Calculated properties

r2SCAN+D3(BJ)-ATM predicts that the (100) surface of BaCaCdSb2 in Cmc21 (4.7 Å film) has an ionization potential of 4.1 eV.

BEEF-vdW predicts that the (001) surface of Ir2NiO6 in P42/mnm (18.5 Å film) (remark: doubtful: it includes the strain energy of another functional's geometry) has a surface energy of 2.2 J/m².

MACE-MPA-0 (machine-learned potential) predicts that a neutral Mg vacancy defect (Vac_{Mg}) (site 1 of 3) in Cd2Mg3O7Zn2 in Cm (vs. pure elements, 42 atoms/cell) has a defect formation energy of 6.6 eV.

rev-vdW-DF2 predicts that the (1 1 0) surface plane of CoV in Pm-3m (d_slab = 12.1 Å) (remark: doubtful: it includes the strain energy of another functional's geometry) has a surface energy of 2.5 J/m².

r2SCAN+SOC gives the (001) surface of CaPtP in P213 (9.3 Å film) a density of states within about 0.2 eV of the Fermi level of 0.344 states/eV per atom.

r2SCAN predicts that a freestanding sheet of Bi2S3Sb2Te3 has an electron affinity of 4.9 eV.

r2SCAN+D3(BJ)-ATM gives the (1 0 0) surface plane of MgPdSr in Pnma (d_slab = 11.3 Å) a work function of 3.7 eV.

PBEsol gives a neutral Zn vacancy (next to 2 Ni and 7 Zn) in NiZn6 in Cmcm (28-atom cell, Ni-rich) a defect formation energy of 1.2 eV.

PET-MAD-S 1.6 (machine-learned potential) gives the (11-20) surface plane of α-CTa2 in P-3m1 (d_slab = 6.2 Å) a surface energy of 3.8 J/m².

DD-r2SCANH gives stannite CZGeS in I-42m a calculated widest gap near the Fermi level of 1.625 eV and a calculated gap between filled and empty levels of 1.625 eV. When it is measured, the band gap is 2.25 eV (stannite, 300 K, direct).

HISS predicts that CGaMo2 MAX phase has a calculated band gap of 0.0 eV. In the lab, it shows a band gap of 0 eV (a metal, no gap).

r2SCAN+SOC predicts that the (1 1 0) surface plane of CuMgPd2 in Fm-3m (d_slab = 4.3 Å) has a work function of 4.3 eV.